DFT results

We ran HSEsol on rhombohedral TiSiC2 (space group No. 160) ((0001) plane strained biaxially by +0.75%) and found that its calculated E_g (direct) is 2.234 eV.

Measurements on unstrained CdF2 (Fm-3m) find a smallest direct gap of 8.7 eV. We ran r2SCAN0 on cubic cadmium fluoride (fixed CaF2 cell) and found that its calculated E_g (direct) is 6.906 eV.

We ran PBE0 on orthorhombic disilicon dinitride oxide (Si2N2O) (space group No. 36) (P = 1.5 GPa) and found that its calculated E_g (direct) is 7.386 eV.

As measured, unstrained CdTe (F-43m) has a band gap of 1.56 eV (0 K). When zinc blende cadmium telluride (space group No. 216) (-1.5% [001] uniaxial strain) is calculated with r²SCAN, the calculated E_g (direct) is 1.114 eV.

We ran r²SCAN on orthorhombic Si2GeSn (space group No. 42) (-1% [010] uniaxial strain) (remark: doubtful: the gap is so narrow that the bands may be crossed or inverted) and found that its calculated E_g (direct) is 0.301 eV.

Experiment gives unstrained Cu2O (cubic, Pn-3m) a band gap of 2.17 eV (298 K). We ran GGA-PBEsol on cuprite copper(I) oxide (-1.5% (001) biaxial strain, out-of-plane dimension fixed) and found that its calculated E_g (direct) is 0.611 eV.

We ran PBE+D3(BJ) on tetragonal B2AsBi (space group No. 115) (fixed B2AsSb cell) and found that its calculated E_g (direct) is 0.739 eV.

When trigonal Mg2SrAs2 (space group No. 164) (fixed SrCd2As2 cell) is calculated with HSE06@PBE, the calculated E_g (direct) is 2.222 eV.

In experiments on MgSe (zincblende, F-43m) at ambient pressure, the band gap is 4.0 eV. When B4 magnesium selenide (P = 3 GPa) is calculated with HSE06@PBE, the calculated E_g (direct) is 3.812 eV.

We ran rSCAN on NaCl-type barium telluride (-1.5% [110] uniaxial strain) and found that its calculated E_g (direct) is 2.227 eV.

Measurements on unstrained AlN (wurtzite, P63mc) find a band gap of 6.1 eV (0 K). We ran HSE on wurtzite aluminum nitride (-0.75% [11-20] uniaxial strain) and found that its calculated E_g (direct) is 5.596 eV.

Experimentally, unstrained LiBO2 (P21/c) has an optical gap of 7.56 eV (vacuum-UV transmission cutoff). When LiBO2 (space group I-42d) (-0.75% biaxial strain in the (001) plane) is calculated with GGA-PBE, the calculated E_g (direct) is 7.878 eV.